- Ca2Os2Ge2C (C2/m, #12): PBEsol volume 17.8 Å³/atom
- CdZn4O5 (R3m, #160): r²SCAN hole mass (harmonic mean over directions) 0.517 m_e
- HfTiGeSi3 (C2, #5): r²SCAN density of states within about 0.4 eV of the Fermi level 0.321 states/eV per atom
- double perovskite MgLa2GeO6, external pressure of 20 GPa: LDA volume 10.4 Å³/atom
- ScPt2Cu (I4/mmm): HSE06 calculated band gap 0.00 eV
- TiMoGe2 (Imm2, #44): BEEF-vdW volume 15.7 Å³/atom
- TiTaMg2 (P4/mmm), on the lattice of TiTaIn2: HISS calculated band gap 0.00 eV
- tetragonal BaMoO4, +1.5% biaxial strain in (001), no Poisson relaxation: HSE06 calculated band gap 5.56 eV; vs experiment: BaMoO4 (I41/a): optical gap 4.43 eV (at an unstated temperature, by optical absorption, on a single crystal)
- TaPt (P4/nmm, #129): r²SCAN lattice constant a 3.345 Å, lattice constant c 5.970 Å, density 18.69 g/cm³, mean distance to the nearest neighbour 2.691 Å, shortest distance from Ta to its first shell of neighbours 2.691 Å, longest distance from Ta to its first shell of neighbours 3.345 Å
- AgIn2SbTe2 (I-4m2, #119): LAK energy of formation -0.40 eV/atom
- 1T-PtTe2: rVV10 lowest optical phonon at the zone centre (negative if imaginary) 96.11 cm⁻¹
- AuAlS2 (R-3m, #166): r²SCAN energy of formation -0.88 eV/atom
- SbRh3 (Pm-3m, #221), +2.4% biaxial strain in (001), no Poisson relaxation: PBEsol density of states within about 0.2 eV of the Fermi level 0.640 states/eV per atom, mean Fermi velocity 3.062 10⁵ m/s, energy relative to the unstrained cell 25.50 meV/atom, mean in-plane stress, positive in tension 11.02 GPa
- Cu3Zn (I4/mmm, #139): r²SCAN resistivity times mean free path, ρλ (in the basal plane) 6.701 10⁻¹⁶ Ω m², resistivity times mean free path, ρλ (along c) 6.545 10⁻¹⁶ Ω m²
- NaSrAs (F-43m, #216): optB88-vdW lowest optical phonon at the zone centre (negative if imaginary) 156.4 cm⁻¹
- Ti6LiAs2 (P-62m): HSE06 bulk modulus 135 GPa